GaInO6Y2 (P-6m2, hexagonal) (under biaxial strain of +1% in the (0001) plane) was studied in DFT (PBEsol), where its m_e* equals 0.37 m_e.
Within DFT (PBE), GeSi2 (Cm) (+0.8% uniaxial strain along [010]) is found to have an orientationally averaged effective hole mass (harmonic average) of 0.248 m_e, an elastic strain energy of 0.559 meV per atom and a uniaxial stress (+ tensile, − compressive) of 0.990 GPa.
An atomically thin sheet of vanadium diselenide (uniaxial strain of +3% parallel to the shortest primitive vector, no Poisson relaxation) was studied in DFT (PBEsol) (remark: doubtful), where its net spin moment equals 0.24 μ_B/atom.
Within TPSS, GaPt2Sb (Pmn21, orthorhombic) (under biaxial strain of +1.2% in the (001) plane) is found to have a calculated energy gap of 0.00 eV.
Within DFT (PBE), Ge2PdRu (P21, monoclinic) (under biaxial strain of +1.2% in the (001) plane) is found to have an elastic strain energy of 1.928 meV per atom and a direction-averaged in-plane stress σ_ip (positive for tension) of 1.708 GPa.
Within DFT (PBEsol), Co3IrSi4 (R3, rhombohedral) (remark: doubtful: it includes the strain energy of another functional's geometry) is found to have an E_f of -0.67 eV atom⁻¹.
In6AlSb5As2 (R3m) was studied in PET-OMat-S (machine-learned potential), where its cell volume per atom equals 33.6 Å³/atom.
CoFe4Ni2 (R-3m, rhombohedral) was studied in EAM (force field), where its cell volume per atom equals 11.5 Å³/atom.
Al3GaO6 (R-3, rhombohedral) (+2% uniaxial deformation along [11-20]) was studied in DFT (PBE) (remark: doubtful), where its orientationally averaged effective hole mass (harmonic average) equals 1.905 m_e.
AsMn2Sb (P-6m2, hexagonal) was studied in PET-OMat-S (machine-learned potential), where its E_f equals -0.11 eV atom⁻¹.
Ga3InS2Se2 (P3m1, trigonal) (+1.5% uniaxial deformation along [1-100]) was studied in r2SCAN+D4, where its calculated smallest valence-to-conduction band gap at the same k-point equals 1.393 eV.
As measured, Pt2V (Immm) has a formation enthalpy of -111.6 kJ/mol (direct synthesis calorimetry at 1473 K). MoPt2-type Pt2V (Immm, orthorhombic) was studied in SCAN (remark: doubtful: it includes the strain energy of another functional's geometry), where its E_f equals -0.72 eV atom⁻¹.
Within DFT (PBEsol), CGeSiSn (Pmn21, orthorhombic) (+3% strain along [100], no Poisson relaxation) (remark: doubtful) is found to have an elastic strain energy of 9.443 meV per atom.
AgAlTe2 (I-42d) (+1.6% biaxial strain in the (001) plane) was studied in rev-vdW-DF2, where its orientationally averaged effective hole mass (harmonic average) equals 0.240 m_e, its elastic strain energy equals 2.013 meV per atom and its direction-averaged in-plane stress σ_ip (positive for tension) equals 0.632 GPa.
Cd3S2Te (P3m1) was studied in Stillinger-Weber (force field) (remark: without LO-TO splitting), where its highest optical phonon frequency at Γ equals 362 cm-1.
Within PET-OMAD-S+D3(BJ) (machine-learned potential), MoS2Se6W3 (P3m1, trigonal) (-3% uniaxial deformation along [1-100]) is found to have an elastic strain energy of 11.10 meV per atom and a uniaxial stress (+ tensile, − compressive) of -6.612 GPa.
CsF2ITl (Imm2, orthorhombic) was studied in r2SCAN+D3(BJ) (remark: doubtful), where its m_e* equals 0.92 m_e.
Within PET-MAD-S 1.6 (machine-learned potential), AuIn5S8 (F-43m, cubic) is found to have an arithmetic mean of the Voigt and Reuss shear moduli of 21.70 GPa, a VRH Young's modulus of 59.22 GPa, an elastic stiffness constant C11 of 88.30 GPa, an elastic stiffness constant C12 of 65.35 GPa, an elastic stiffness constant C44 of 33.19 GPa and a Poisson's ratio (Voigt–Reuss–Hill average) of 0.365.
In4SSe2Te (P3m1, trigonal) (25% unlike-species pairs, P3m1 ordering) was studied in PBE+D3(BJ), where its energy relative to the P3m1 ordering with 0% unlike pairs equals -0.728 meV per atom.
Measurements on unstrained RuSiSm (P4/nmm) find a volume of 19.50 Å³/atom (diffraction). Within DFT (PBEsol), RuSiSm (P4/nmm, tetragonal) (under biaxial strain of +0.8% in the (001) plane) is found to have a cell volume per atom of 19.8 Å³/atom.
Co2MoTi (Cmmm, orthorhombic) was studied in DFT (PBEsol), where its calculated energy gap equals 0.00 eV.
Al3As2Sb (P3m1, trigonal) was studied in HSE06@PBE, where its calculated energy gap equals 1.24 eV.
ZnIn2 (I4/mcm) was studied in DFT (PBE), where its cell volume per atom equals 23.0 Å³/atom.
GaSe4Tl2Y (P2/m, monoclinic) (in the ScTl2GaSe4 lattice) was studied in DFT (PBEsol), where its electronic density of states near the Fermi level (within about 0.2 eV) equals 0.099 states/eV per atom.